According to DFT-r2SCAN, Sb incorporated on the Ge sublattice (Sb_{Ge}) in BaZrGeO5 in C2/c (1 in 4) has a calculated widest gap near the Fermi level of 2.060 eV and a calculated gap between filled and empty levels of 0.606 eV.
According to DFT-PBEsol, Cl incorporated on the O sublattice (Cl_{O}) in calcium lanthanum oxide CaLa2O4 in Fd-3m (1 in 16) has a calculated widest gap near the Fermi level of 3.361 eV and a calculated gap between filled and empty levels of 0.093 eV.
At the r2SCAN+D3(BJ) level, a neutral vacancy on the O sublattice (v_{O}) in RbVOBr4 in C2 (28-atom cell) shows a calculated widest gap near the Fermi level of 0.386 eV and a calculated gap between filled and empty levels of 0.322 eV.
According to r2SCAN+rVV10, MgZrNb2O8 in C2 has a calculated widest gap near the Fermi level of 3.761 eV and a calculated gap between filled and empty levels of 3.761 eV.
According to DFT-HSE06, a neutral vacancy on the Te sublattice (V_{Te}) in Tl2ZnSiTe4 in I-42m (32-atom cell) has a calculated widest gap near the Fermi level of 0.953 eV and a calculated gap between filled and empty levels of 0.953 eV.
According to DFT-HSE06, the magnesium indium chloride MgInCl3 in Pm-3m has a calculated widest gap near the Fermi level of 4.350 eV and a calculated gap between filled and empty levels of 4.350 eV.
At the DFT-HSE06 level, Sb incorporated on the Sn sublattice (Sb_{Sn}) in a sheet of tin oxide SnO2 (1 in 12) shows a calculated widest gap near the Fermi level of 3.551 eV, a net spin moment of the cell of 1 μB and a largest spin moment on one atom of 0.098 μB.
According to LC-ωPBE, Sb incorporated on the Se sublattice (Sb_{Se}) in Be2SeTe in P-4m2 (1 in 16) (remark: doubtful) has a calculated widest gap near the Fermi level of 4.834 eV.
According to HSEsol, a sheet of Mo3S5Te has a calculated widest gap near the Fermi level of 2.313 eV and a calculated gap between filled and empty levels of 2.313 eV.
According to TASK, neutral H at an interstitial site (H_{i}) in barium aluminum niobium oxide Ba2AlNbO6 in P4/mmm (30-atom cell) has a calculated widest gap near the Fermi level of 1.903 eV and a calculated gap between filled and empty levels of 0.000 eV.
According to DFT-HSE06, CsYZnTe3 in Cmcm has a calculated widest gap near the Fermi level of 2.185 eV and a calculated gap between filled and empty levels of 2.185 eV.
In the lab, GaP (wurtzite, P63mc) shows a band gap of 2.13 eV (nanostructure, 4 K). According to mBEEF, As substituting for Ga in wurtzite GaP in P63mc (1 in 24) has a calculated widest gap near the Fermi level of 1.008 eV and a calculated gap between filled and empty levels of 1.008 eV.
According to N12, Cd2HgZnS4 in P1 has a calculated widest gap near the Fermi level of 0.954 eV and a calculated gap between filled and empty levels of 0.954 eV.
In experiments on CuCNS (P63mc), the band gap is 3.6 eV. At the MN12-SX level, CuCNS in P63mc shows a calculated widest gap near the Fermi level of 3.205 eV and a calculated gap between filled and empty levels of 3.205 eV.
According to DFT-HSE06, MgSeO4 in I-4 has a calculated widest gap near the Fermi level of 6.330 eV and a calculated gap between filled and empty levels of 6.330 eV.
According to r2SCAN+D3(BJ), Mg2Zn2S3Te in Cm has a calculated widest gap near the Fermi level of 1.802 eV and a calculated gap between filled and empty levels of 1.802 eV.